In7Pb5 in Pmm2 ((001) biaxial strain, ε = +2.25%) was studied in r²SCAN, where its density of electronic states g(E) within roughly 0.4 eV on either side of the Fermi level equals 0.471 states/eV per atom and its avg. in-plane stress (+ = tension) equals 0.636 GPa.

Within MEAM (force field), Mn3Fe2Co2 in R3m (-0.5% biaxial strain in the (0001) plane) is found to have a V/N of 11.7 Å^3/atom.

Within GGA-PBEsol, Fe3C (iron carbide) in P6322 is found to have a density of electronic states g(E) within roughly 0.2 eV on either side of the Fermi level of 0.831 states/eV per atom, a spin polarization near E_F of -28.54 %, a max. atomic spin moment m_s of 1.856 μB, a MAE (positive for easy axis) of 0.036 meV/atom, a magnetocrystalline anisotropy energy density (positive for an easy axis) of 0.598 MJ/m³ and an element-resolved orbital moment for the most magnetic element of 0.044 μB. In the lab, Fe3C (cementite, Pnma) shows a magnetic anisotropy constant of 0.334 MJ/m³ (magnetocrystalline anisotropy energy).

Hf2S (dihafnium sulfide) in P63/mmc was studied in r²SCAN, where its V/N equals 19.4 Å^3/atom.

BaAuSeF in P4/nmm was studied in revPBE0, where its calculated energy band gap equals 2.04 eV.

Within PBEsol+SOC, TaPd2 in Immm is found to have a calculated energy band gap of 0.00 eV.

BeHgSiSe4 in I-4 was studied in GGA-PBEsol, where its enthalpy of formation equals -0.45 eV/atom.

Ru9Ni in P-6m2 was studied in vdW-DF3-opt1, where its density of electronic states g(E) within roughly 0.2 eV on either side of the Fermi level equals 0.921 states/eV per atom.

Within HSEsol, CH7P7O4 in Pc (at 3 gigapascals) (remark: doubtful) is found to have a CBM effective mass of 1.81 m0.

Zn8S5Se2Te in P3m1 ((0001) biaxial strain, ε = -1.5%) was studied in GGA-PBEsol, where its median energy of optical excitations equals 5.537 eV, its strain energy equals 4.814 meV/atom and its avg. in-plane stress (+ = tension) equals -2.226 GPa.

Within GGA-PBEsol, orthorhombic KCNS (ε_[100] = +1%, uniaxial) is found to have a cell parameter a of 6.727 Å, a lattice parameter b of 6.538 Å, a c-axis lattice parameter of 7.486 Å, a D_calc of 1.960 g/cm^3, a mean nearest-neighbour (NN) spacing of 1.733 Å and a smallest first-neighbour distance of nitrogen of 1.193 Å. In the lab, KCNS (Pbcm) shows a = 6.66, b = 6.635, c = 7.58 Å (diffraction, on the paper's own axes). In the lab, unstrained KCNS (Pbcm) shows a density of 1.886 g/cm³ (printed as relative density).

Within MACE-MPA-0 (machine-learned potential), Hf5MoCu2 in I4/mmm is found to have an arithmetic mean of the Voigt and Reuss shear moduli of 29.29 GPa, an isotropic Young's modulus in the Voigt–Reuss–Hill (VRH) scheme of 81.60 GPa, a stiffness matrix element C11 of 164.8 GPa, a stiffness matrix element C12 of 96.51 GPa, a stiffness matrix element C13 of 121.4 GPa and a stiffness matrix element C33 of 135.9 GPa.

Within r²SCAN, PdNiSn in P4/nmm is found to have a D_calc of 9.885 g/cm^3, a mean nearest-neighbour (NN) spacing of 2.579 Å, a cell parameter a of 3.818 Å, a c-axis lattice parameter of 6.541 Å and an avg. NN distance at the Sn site (9 neighbors) of 2.647 Å.

Within optB88-vdW, cubic perovskite SrNbO3 ((001) biaxial strain, ε = +2%) is found to have a density of electronic states g(E) within roughly 0.2 eV on either side of the Fermi level of 0.257 states/eV per atom.

Cs4AuH3 in Fmmm was studied in GGA-PBEsol, where its enthalpy of formation equals -0.16 eV/atom.

W3MoS7Te in P3m1 was studied in HSE06+D3(BJ), where its calculated energy band gap equals 0.77 eV.

HfZrGe2O8 in Cm was studied in r²SCAN, where its directional harmonic mean hole mass ⟨1/m_h*⟩⁻¹ equals 2.414 m0.

Within GGA-PBEsol, HfNb2Ta6C6 in Immm is found to have a density of electronic states g(E) within roughly 0.4 eV on either side of the Fermi level of 0.424 states/eV per atom.

Within PET-OMAD-S (machine-learned potential), Mg2Zn3S5 in I-4m2 is found to have a V/N of 20.5 Å^3/atom.

CoNi2Hg in P4/mmm was studied in GGA-PBEsol, where its V/N equals 12.8 Å^3/atom.

Ga7AlTe2Se6 in P3m1 (ε_[1-100] = -2%, uniaxial) was studied in r2SCAN+D3(BJ), where its average lateral strain equals 0.465 %.

SO2 (sulfur dioxide) in P42/mbc was studied in HSE06+D3, where its V/N equals 14.4 Å^3/atom. Experimentally, SO2 (Aea2) has a volume of 18.45 Å³/atom (143 K, diffraction).

Within GGA-PBEsol, CaO6Br2 in C2/c is found to have a Debye temperature from elastic wave velocities of 273.6 K.

Within r²SCAN, BeCd5O6 in P3m1 is found to have a CBM effective mass of 0.11 m0.

Within PBEsol+SOC, MnPd2In in Fm-3m is found to have a net magnetic moment μ of 1.05 μB per atom.

LiSr2RuO6 in I4/m was studied in HSE, where its calculated energy band gap equals 0.00 eV.

Within HISS, Co2Rh4Ni5 in P-1 is found to have a density of electronic states g(E) within roughly 0.4 eV on either side of the Fermi level of 0.304 states/eV per atom, a spin polarization near E_F of -33.74 % and a max. atomic spin moment m_s of 2.397 μB.

Within HSE, TaNbW2 in Pmmm (remark: doubtful: it includes the strain energy of another functional's geometry) is found to have an enthalpy of formation of -0.05 eV/atom.

Ge4SO7 in R3 was studied in HSE, where its photon energy at which the absorption coefficient reaches 10 μm⁻¹ equals 3.147 eV, its optical reflectance for 589 nm light equals 19.22 %, its refractive index at 589 nm equals 2.538, its imaginary part of the refractive index at 589 nm equals 0.224, its refractive index at 193 nm equals 2.253 and its imaginary part of the refractive index at 193 nm equals 0.990.

Within PET-MAD-S 1.6 (machine-learned potential), InYS2 in Cmme (remark: without LO-TO splitting) is found to have a maximum zone-center phonon frequency (no LO-TO splitting) of 293 cm^-1.

Within r²SCAN, Zn2Pt3 in R-3m is found to have a density of electronic states g(E) within roughly 0.2 eV on either side of the Fermi level of 0.696 states/eV per atom.

Mg2CdZnTe4 in Cm (-1% uniaxial strain along [001]) was studied in HSE, where its V/N equals 32.8 Å^3/atom.